First-principles data

- lithium thiogermanate [Pnma, No. 62]: vdW-DF2 length of lattice vector a 14.160 Å, b 7.862 Å, lattice constant c 6.360 Å [expt.: a = 14.034, b = 7.755, c = 6.15 Å (diffraction, on the paper's own axes)]
- SmScO3 [Pnma]: r2SCAN+D3 (remark: of the electrons alone, at long wavelengths) refractive index 2.12, optical anisotropy Δn 0.0570 [expt.: SmScO3 (Pnma): refractive index 2.07 (film, ellipsometry at 400 nm)]
- vacancy-ordered double perovskite Rb2TeBr6 [Fm-3m]: rVV10 calculated bandgap energy 1.7 eV [expt.: optical gap 2.07 eV (powder, UV-visible absorption edge)]
- cubic SrF2 [Fm-3m]: r2SCAN0 (remark: of the electrons alone, at long wavelengths) refractive index 1.44, optical anisotropy Δn 0.000 [expt.: refractive index 1.442 (C1, at 589 nm)]